Simulation summary

GGA-PBEsol run on Ta8Mg (I4/mmm) finished: V/N = 17.9 Å³ per atom
rVV10 run on monoclinic C₂HgN₂Se₂ (P2₁/c), uniaxial strain ∥ [010]: -3% finished: V/N = 21.3 Å³ per atom
r²SCAN run on tetragonal NiRb₂H₄ (I4/mmm) finished: incompressibility = 16 GPa
GGA-PBEsol run on triclinic AlGaMgSe₃Te (P1) finished: heat of formation = -0.75 eV atom⁻¹
SevenNet-l3i5 (machine-learned potential) run on monoclinic Hg₂PdRb₂Cl₈ (C2/m) finished: V/N = 31.3 Å³ per atom; vs observed: volume 27.85 Å³/atom (diffraction)
vdW-DF2 run on Ta3Sb4 (I4/mmm), on the lattice of Zr3Sb4 finished: density of states within about 0.2 eV of the Fermi energy = 0.639 states/eV per atom
vdW-DF-C09 run on SnNi3S4 (P-43m) finished: incompressibility = 71 GPa
r²SCAN run on monoclinic CdGePAs (Pc) finished: direction-averaged hole mass mh (harmonic mean) = 0.119 mₑ, energy relative to the ordered Cc structure = 1.559 meV/atom
HSE run on MgZrCd (P4/nmm) finished: V/N = 21.9 Å³ per atom
GGA-PBEsol run on orthorhombic MgTa₃N (Cmcm) finished: V/N = 15.3 Å³ per atom
r2SCAN+rVV10 run on trigonal Ti₂TaSi₃C₆ (P3m1) finished: calculated band-gap energy = 0.00 eV
GGA-PBEsol run on Ni3PtAg5 (Imm2), spins alternating (100) planes (remark: doubtful: a label or description may not fit the structure that was computed) finished: density of states within about 0.4 eV of the Fermi energy = 1.052 states/eV per atom, maximum spin magnetic moment on a single atom = 0.395 Bohr magnetons, ΔE relative to the ferromagnetic (FM) start = 3.50 meV per Ni atom
r²SCAN run on cubic AgNaCs₂F₆ (Fm3̄m) finished: heat of formation = -2.33 eV atom⁻¹
v2-sregTM run on tetragonal Ga₂CuFe (P4/mmm) finished: magnetization M = 0.36 Bohr magnetons per atom
LDA run on monoclinic MoTa₂S₅Se (Cm) finished: density of states within about 0.2 eV of the Fermi energy = 0.617 states/eV per atom
GGA-PBEsol run on tetragonal Ni₃CoHf₄Ge₄ (I4̄2m) finished: density of states within about 0.4 eV of the Fermi energy = 0.623 states/eV per atom